Computed values

PET-OMAD-S (machine-learned potential) gives Au2GaAlO4 (space group Pnnm) (remark: without LO-TO splitting) an ω_max(Γ) of 708 cm⁻¹.
LDA predicts that InGa2BAs4 (space group R3m) has an E_form of 0.0 eV atom⁻¹.
WC gives BaSr2Mg2O5 (space group C2/m) a calculated minimum direct energy gap of 3.201 eV.
r2SCAN predicts that Ga1 Nb2 (space group P-62m, hexagonal) has a crystallographic density Dx of 8.186 g/cc, a mean nearest-neighbor separation of 2.674 angstrom, a unit-cell edge length a of 7.184 angstrom, a unit-cell edge length c of 3.479 angstrom and a first-shell ⟨d⟩ at the Ga site of 2.723 angstrom.
rSCAN gives MgCdHg3S5 (space group R3m) a calculated bandgap energy of 0.5 eV.
optB88-vdW predicts that C1 N1 (space group Pnnm, orthorhombic) (remark: without LO-TO splitting) has an ω_max(Γ) of 1307 cm⁻¹. Experimentally, C1 N1 (Pbca) has a highest zone-centre phonon of 2340 cm⁻¹ (20 K, Raman spectroscopy).
r2SCAN gives LaTiTaO6 (space group P-31c) (+1% biaxial strain in the (0001) plane) a softest optical mode frequency at q = 0 (negative if unstable) of -25.29 cm⁻¹, a mean high-frequency relative permittivity of 4.564, an isotropically averaged refractive index n(λ → ∞) of 2.136 and a linear birefringence (e-ray index minus o-ray index) of -0.229.
HSE06 predicts that Ba1 Cu2 Mg1 (space group R-3m, rhombohedral) (remark: without LO-TO splitting) has an ω_max(Γ) of 259 cm⁻¹.
PBEsol predicts that PdAu2In (space group P4/mmm) has an electronic DOS in a window of about ±0.2 eV centered on the Fermi energy of 0.423 states/eV per atom, an average vF of 7.023 10⁵ m/s, a VRH shear modulus G of 31.10 GPa, an isotropic Young's modulus in the Voigt–Reuss–Hill (VRH) scheme of 87.50 GPa, a c11 of 183.4 GPa and a c12 of 138.6 GPa.
LDA predicts that GaAl2As2Sb (space group Imm2) (+1.2% biaxial strain in the (010) plane) has an average volume per atom of 24 A^3/atom.
PBEsol gives Ag2 Cd1 Se4 (space group I41/a, tetragonal) an average volume per atom of 22 A^3/atom.
HSE06 gives Al1 Cu1 Ir1 Ni1 (space group F-43m, cubic) a softest optical mode frequency at q = 0 (negative if unstable) of 179.1 cm⁻¹.
r2SCAN gives Ga2 In1 (space group Fd-3m, cubic) a calculated bandgap energy of 0.0 eV.
PBEsol+DMFT predicts that Co2 Fe3 Ni1 (space group Cmmm, orthorhombic) has a calculated bandgap energy of 0.0 eV.
LDA predicts that MoSe2 (space group P42/mnm) has an average volume per atom of 21 A^3/atom.
PET-OMat-S (machine-learned potential) predicts that N1 Ti3 Zn1 (space group P63/mmc, hexagonal) has a VRH shear modulus G of 61.08 GPa, an isotropic Young's modulus in the Voigt–Reuss–Hill (VRH) scheme of 158.3 GPa, a c11 of 238.1 GPa, a c12 of 74.33 GPa, a c13 of 72.97 GPa and a c33 of 247.3 GPa.